Calculated properties

## delafossite copper indium oxide (R-3m)
PBEsol results
shear modulus (Hill average): 36.67 GPa
Young's modulus (Hill average): 100.8 GPa
highest zone-centre vibration of the computed cell: 655.7 cm⁻¹
Poisson's ratio (Hill average): 0.375
longitudinal speed of sound in a polycrystal: 5.361 km/s
transverse speed of sound in a polycrystal: 2.397 km/s

## lithium scandate (I4_1/amd), at the lattice parameters of LiAlO2
GW (G0W0 from r2SCAN) results
calculated band gap: 5.61 eV

## Hg4Zn2S3Se3 (P3m1), -1.5% biaxial strain in the (0001) plane
PET-OMAD-S (machine-learned potential) results
lowest optical phonon at the zone centre (negative if imaginary): 16.82 cm⁻¹

## Ga2Sc2BN5 (Imm2)
vdW-DF-C09 results
calculated band gap: 1.86 eV

## Hf2CrN (Immm)
PET-OMat-S (machine-learned potential) results
shear modulus (Hill average): 63.02 GPa
Young's modulus (Hill average): 165.6 GPa
Poisson's ratio (Hill average): 0.314
longitudinal speed of sound in a polycrystal: 4.501 km/s
transverse speed of sound in a polycrystal: 2.346 km/s
elastic Debye temperature: 314.6 K

## V3Mo2 (R-3m)
PBEsol results
density of states within about 0.2 eV of the Fermi level: 0.859 states/eV per atom

## V6Mo3Al2Zn (Immm)
BEEF-vdW results
density of states within about 0.4 eV of the Fermi level: 1.094 states/eV per atom
energy of mixing from V2MoAl and V2MoZn in the Fm-3m structure: -0.841 meV/atom

## ScZr3Ge2 (P-4m2)
MACE-MPA-0 (machine-learned potential) results
bulk modulus: 96 GPa

## Ti5Nb3 (P4/mmm)
HSE06 results
remark: doubtful: it includes the strain energy of another functional's geometry
energy of formation: 0.13 eV per atom

## FeBi2 (Pnnm)
PBEsol results
remark: doubtful: it relaxed to a cell whose proportions differ from the given one's by over 8%
density of states within about 0.2 eV of the Fermi level: 0.815 states/eV per atom
spin polarisation near the Fermi level: -55.02 %
shear modulus (Hill average): 45.45 GPa
Young's modulus (Hill average): 113.8 GPa
largest spin moment on one atom: 1.322 μB
Poisson's ratio (Hill average): 0.251

## Ca3CoC4 (C2/m)
HSE06 results
density of states within about 0.2 eV of the Fermi level: 0.208 states/eV per atom
shear modulus (Hill average): 27.65 GPa
Young's modulus (Hill average): 73.41 GPa
Poisson's ratio (Hill average): 0.327
longitudinal speed of sound in a polycrystal: 5.919 km/s
transverse speed of sound in a polycrystal: 2.999 km/s

## CsGeP (P3m1)
r2SCAN results
energy of formation: -0.28 eV per atom

## Ge3S2Te (P-3m1)
TM results
remark: doubtful: the gap is so narrow that the bands may be crossed or inverted
calculated band gap: 0.11 eV

## Er2CuAu (Fm-3m)
PET-OMat-S (machine-learned potential) results
volume: 21.5 Å³ per atom

## Ta2O5 (Pbam)
PBEsol results
calculated band gap: 3.02 eV
measured: Ta2O5 (Amm2): band gap = 4.0 eV (powder, diffuse reflectance)

## half-Heusler ZrRuTe
HSE06 results
volume: 20.4 Å³ per atom

## ordered Ba0.5Sr0.5NbO3 (Fm-3m)
PBEsol results
energy of formation: -2.95 eV per atom

## PrAuSi (P63mc)
PET-OMat-S (machine-learned potential) results
remark: doubtful
lowest optical phonon at the zone centre (negative if imaginary): 41.86 cm⁻¹

## BaPBiO6 (P312)
r2SCAN+D3(BJ)-ATM results
remark: without LO-TO splitting
top optical phonon: 717 cm⁻¹

## Ti3AlC (Pm-3m), +1.2% biaxial strain in the (001) plane
TPSS results
volume: 14.7 Å³ per atom

## YAgSe2 (P-3m1)
LDA (VWN) results
mean electron mass: 0.42 electron masses

## SnBi2Se2Te2 (R3m), -0.8% biaxial strain in the (0001) plane
GFN1-xTB (tight binding) results
remark: without LO-TO splitting
top optical phonon: 206 cm⁻¹

## ordered Cd0.6Zn0.4Te (R3m)
r2SCAN results
energy of formation: -0.55 eV per atom

## HfTaSi2 (P4/mmm), at the lattice parameters of HfTaAl2
r2SCAN results
mean distance to the nearest neighbour: 2.908 Å
mean distance from the Si site to its 12 nearest neighbours: 2.914 Å